MoPt₄ (space group I4/m, No. 87) by optB86b-vdW => volume 15.3 Å³/atom
B3NP2 (space group Imm2) by r2SCAN meta-GGA => volume 9.6 Å³/atom
beta-Cu₂HgI₄, -1.5% [001] uniaxial strain by MACE-MPA-0+D3(BJ) (machine-learned potential) => volume 32.0 Å³/atom [measured: unstrained Cu2HgI4 (I-42m): volume 32.45 Å³/atom (diffraction)]
TiNbMoCo (space group F-43m) by r2SCAN meta-GGA => volume 15.0 Å³/atom
Au₃AgBi₂ (space group I4/mmm, No. 139) by OFR2 => volume 23.3 Å³/atom
LaLuCu₂O₂Te₂ (space group P4mm, No. 99) by r2SCAN meta-GGA => volume 19.2 Å³/atom
Sn2PbSi (space group P-6m2), -3% uniaxial strain along [0001] by DFT (PBEsol) => volume 31.5 Å³/atom
AuIrO₂ (space group P6₃/mmc, No. 194) by r2SCAN meta-GGA => volume 13.3 Å³/atom